First-principles data

Ti4CoPd11 (space group Amm2), double counting: fixed, bands: pbesol, kelvin: 600; PBEsol+DMFT at 600 K with a fixed double counting, paramagnetic; calculated paramagnetic-phase band gap from dynamical mean-field theory: 0.0 eV; mass renormalisation factor within DMFT: 1.31; linear specific-heat coefficient γ (DMFT, per f.u.): 9.7 mJ/(mol K²); largest PM-state long-lived site magnetic moment along one axis calculated with DMFT: 0.37 μ_B; largest single-axis instantaneous local moment from dynamical mean-field theory: 1.61 μ_B
FePO4 (space group P-42c, tetragonal); r2SCAN+U; magnetic moment per atom: 0.00 μB per atom
TiZrBa2O6 (space group Fm-3m, cubic), wavelength: 589; HSE06 with independent particles; absorption coefficient α at λ = 589 nm from the HSE06 band structure: 0 per μm; independent-particle optical dielectric constant from the HSE06 band structure: 4.43; HSE06 Abbe number: 27.2
Mo2Si2O7 (space group C2/m, monoclinic); r2SCAN+U; bulk elastic modulus: 179 GPa
Ru3FeMg6 (space group R32, rhombohedral); DFT (r2SCAN); bulk elastic modulus: 96 GPa
TaY2O5 (space group P-1, triclinic); DFT (r2SCAN); magnetic moment per atom: 0.00 μB per atom
Mg5Se3S2 (space group P63/mmc); r2SCAN+rVV10; volume per atom: 19.2 Å³ per atom
Fe2NaSbO6 (space group Pbcm, orthorhombic); r2SCAN+U; site magnetic moment (max.): 3.86 μ_B; net magnetization: 0.00 T; energy advantage of parallel spin alignment over the best alternative arrangement: -210 meV per magnetic atom
AlPdLa3S7 (space group P63, hexagonal); hybrid DFT (HSE06); calculated Eg (direct): 1.40 eV
γ-V2LiO5; r2SCAN+U; elastic shear modulus: 36 GPa; Young's modulus of elasticity: 93 GPa
K3P11 (space group Pbcn, orthorhombic); r2SCAN+rVV10; E_f: -0.37 eV/atom
SbSiTe4 (space group P3, trigonal); r2SCAN+rVV10; magnetic moment per atom: 0.00 μB per atom
Ru2NaKO6 (201) surface (space group P4/mmm, tetragonal); DFT (r2SCAN); E_vac − E_VBM: 4.65 eV
MgHg3O4 (space group C2); r2SCAN+rVV10; E_f: -1.07 eV/atom
Zr5O3 (space group C2/m); DFT (r2SCAN); volume per atom: 14.9 Å³ per atom
GaRh4NiFe6 (space group Pmmm, orthorhombic), double counting: fixed, bands: pbesol, kelvin: 600; PBEsol+DMFT at 600 K with a fixed double counting; proportion of states on the magnetic ions at the poorer edge of the DMFT band gap, defined as 0 if the gap is absent or set by a broad band: 0.00 %; mean long-time local moment on iron in dynamical mean-field theory: 2.56 μ_B
Mn3VHf2 (space group P63/mmc, hexagonal); DFT (r2SCAN); bulk elastic modulus: 87 GPa
OsFeO4 (space group P2/c, monoclinic); DFT (r2SCAN); magnetic moment per atom: 0.00 μB per atom
Fe3GaO6 (space group P21/c); r2SCAN+U; density: 5.52 g/cc; energy relative to the most stable decomposition products: 9 meV per atom
CoCrSi (space group Pnma, orthorhombic), double counting: fixed, bands: r2scan, kelvin: 600; r2SCAN+DMFT at 600 K with a fixed double counting, paramagnetic; calculated paramagnetic-phase band gap from dynamical mean-field theory: 0.0 eV; largest PM-state long-lived site magnetic moment along one axis calculated with DMFT: 1.70 μ_B; largest single-axis instantaneous local moment from dynamical mean-field theory: 2.56 μ_B
BiNiO3 (space group P-1); r2SCAN+U+rVV10; calculated band gap Eg: 0.81 eV [experimental value: band gap 1.1 eV (triclinic distorted perovskite, powder, soft X-ray emission and absorption)]
NiCo7 (space group Fm-3m, cubic); DFT (r2SCAN); volume per atom: 10.8 Å³ per atom
Fe8O15H6 (space group P1, triclinic); r2SCAN+U+rVV10; magnetic moment per atom: 0.00 μB per atom
Sc2Ba2Te5 (space group Pnma, orthorhombic); DFT (r2SCAN); E_f: -1.71 eV/atom